| formula | symmetry | case | functional | result | measured |
|---|---|---|---|---|---|
| HfZr3N4 | P-6m2 | - | PET-OMat-S (machine-learned potential) | lowest q = 0 optical phonon frequency ν_opt (minus sign if imaginary) 53.08 cm^-1 | - |
| CuPt-type InGaP2 | - | +1.5% equibiaxial strain in (0001) | GFN1-xTB (tight binding) | lowest q = 0 optical phonon frequency ν_opt (minus sign if imaginary) 54.95 cm^-1 | - |
| SiGe | R-3m, No. 166 | +2% equibiaxial strain in (0001) | MS2 | lowest q = 0 optical phonon frequency ν_opt (minus sign if imaginary) 87.86 cm^-1 | - |
| LuBi2O4Cl | P4/mmm, No. 123 | -1% equibiaxial strain in (001) | PBE | lowest q = 0 optical phonon frequency ν_opt (minus sign if imaginary) 55.36 cm^-1; average high-frequency dielectric constant 5.421 | - |
| ZrAlB4 | Pmmm, No. 47 | (001) in-plane biaxial strain of +2%, no out-of-plane cell relaxation | PBE | lowest q = 0 optical phonon frequency ν_opt (minus sign if imaginary) 113.2 cm^-1 | - |
| α-cristobalite SiO2 | P41212 | at 1.5 GPa | r²SCAN+rVV10 | lowest q = 0 optical phonon frequency ν_opt (minus sign if imaginary) 79.07 cm^-1 | - |
| Co4NiSi10 | C2/m, No. 12 | - | PET-OMat-S (machine-learned potential) | lowest q = 0 optical phonon frequency ν_opt (minus sign if imaginary) 119.7 cm^-1 | - |
| wurtzite ZnSe | P63mc, No. 186 | (0001) in-plane biaxial strain of +2%, no out-of-plane cell relaxation | PBE | lowest q = 0 optical phonon frequency ν_opt (minus sign if imaginary) 51.92 cm^-1 | - |
| GaAlP2 | P3m1 | +3% uniaxial strain along [0001], other dimensions held | LDA | lowest q = 0 optical phonon frequency ν_opt (minus sign if imaginary) 93.80 cm^-1 | - |
| Ni3Pb2 | R-3m, No. 166 | - | EAM (force field) | lowest q = 0 optical phonon frequency ν_opt (minus sign if imaginary) 43.06 cm^-1 | - |
| FeCoB2 | Pmn21, No. 31 | - | PET-OMat-S (machine-learned potential) | lowest q = 0 optical phonon frequency ν_opt (minus sign if imaginary) 188.8 cm^-1 | - |
| NiFI | - | freestanding sheet | WC | lowest q = 0 optical phonon frequency ν_opt (minus sign if imaginary) 125.1 cm^-1 | - |
| delta-Ni2Al3 | - | - | PBE | lowest q = 0 optical phonon frequency ν_opt (minus sign if imaginary) 194.6 cm^-1 | - |
| Ta2MoHg | Fm-3m, No. 225 | 4 GPa | r²SCAN | lowest q = 0 optical phonon frequency ν_opt (minus sign if imaginary) 124.3 cm^-1 | - |
| KNaH2 | P4/mmm, No. 123 | under +1.5% shear between [110] and [001] | PET-OMat-S (machine-learned potential) | lowest q = 0 optical phonon frequency ν_opt (minus sign if imaginary) -101.6 cm^-1 | - |
| BAs | P63/mmc | +1% biaxial strain in the (0001) plane, other dimensions held | rev-vdW-DF2 | lowest q = 0 optical phonon frequency ν_opt (minus sign if imaginary) 26.78 cm^-1 | - |
| pyrochlore Sc2Si2O7 | Fd-3m | at 6 GPa | PBEsol | lowest q = 0 optical phonon frequency ν_opt (minus sign if imaginary) 56.13 cm^-1; average high-frequency dielectric constant 4.438; n_∞ (orientational average) 2.107; birefringence Δn (n_e − n_o) 0.000 | Sc2Si2O7 (C2/m) at ambient pressure: refractive index 1.785 (at 589 nm, middle principal value) |
| Ga2AlPAs2 | P3m1, No. 156 | (11-20) in-plane biaxial strain of +1.5%, no out-of-plane cell relaxation | PBEsol | lowest q = 0 optical phonon frequency ν_opt (minus sign if imaginary) 56.86 cm^-1 | - |
| half-Heusler NbCoSb | F-43m, No. 216 | - | r²SCAN | lowest q = 0 optical phonon frequency ν_opt (minus sign if imaginary) 194.1 cm^-1 | - |
| HfZr2NbO8 | P-4m2, No. 115 | - | MACE-MPA-0 (machine-learned potential) | lowest q = 0 optical phonon frequency ν_opt (minus sign if imaginary) -70.96 cm^-1 | - |
| Li2ClBr | R-3m, No. 166 | - | PBE | lowest q = 0 optical phonon frequency ν_opt (minus sign if imaginary) 80.24 cm^-1; average high-frequency dielectric constant 3.198; n_∞ (orientational average) 1.788; birefringence Δn (n_e − n_o) -0.009 | - |
| Sc2AlN3 | P-3m1, No. 164 | 3 GPa | PBEsol | lowest q = 0 optical phonon frequency ν_opt (minus sign if imaginary) 194.8 cm^-1 | - |
| Bi2Te3 | R-3m, No. 166 | +1.6% equibiaxial strain in (0001) | PET-OMAD-S+D3(BJ) (machine-learned potential) | lowest q = 0 optical phonon frequency ν_opt (minus sign if imaginary) 46.81 cm^-1 | - |
| SnGeSi2Te8 | P3, No. 143 | - | MACE-MPA-0 (machine-learned potential) | lowest q = 0 optical phonon frequency ν_opt (minus sign if imaginary) -52.04 cm^-1 | - |
| La4Mn3NiSi4 | Pmm2, No. 25 | - | MACE-MPA-0 (machine-learned potential) | lowest q = 0 optical phonon frequency ν_opt (minus sign if imaginary) 63.16 cm^-1 | - |
| InGaAlP3 | Cm, No. 8 | 1 GPa | PBE | lowest q = 0 optical phonon frequency ν_opt (minus sign if imaginary) 79.27 cm^-1; average high-frequency dielectric constant 9.822; n_∞ (orientational average) 3.134 | - |
| GaAl2N3 | Immm, No. 71 | [100] axis strained uniaxially by -0.8% | PBEsol | lowest q = 0 optical phonon frequency ν_opt (minus sign if imaginary) 198.1 cm^-1; average high-frequency dielectric constant 5.908; n_∞ (orientational average) 2.430 | GaAl2N3 (alloy, P63mc): refractive index 2.176 (film, in the basal plane, prism coupling at 632.8 nm) |
| HfZrGe2O8 | Pmmm, No. 47 | - | PET-OMat-S (machine-learned potential) | lowest q = 0 optical phonon frequency ν_opt (minus sign if imaginary) 47.27 cm^-1 | - |
| Zr3Co3Ge2Si | P-62m, No. 189 | - | PET-OMat-S (machine-learned potential) | lowest q = 0 optical phonon frequency ν_opt (minus sign if imaginary) 62.56 cm^-1 | - |
| SrMg2CO | P3m1 | -2.4% biaxial strain in the (10-10) plane, other dimensions held | PBEsol | lowest q = 0 optical phonon frequency ν_opt (minus sign if imaginary) 136.4 cm^-1 | - |
| Cu2GaScO4 | P-3m1, No. 164 | fixed Cu2GaAlO4 cell | PBEsol | lowest q = 0 optical phonon frequency ν_opt (minus sign if imaginary) 21.30 cm^-1; average high-frequency dielectric constant 6.544 | - |
| ZnO | - | [11-20] axis strained uniaxially by -0.75% | PBE+D3 | lowest q = 0 optical phonon frequency ν_opt (minus sign if imaginary) 110.6 cm^-1 | - |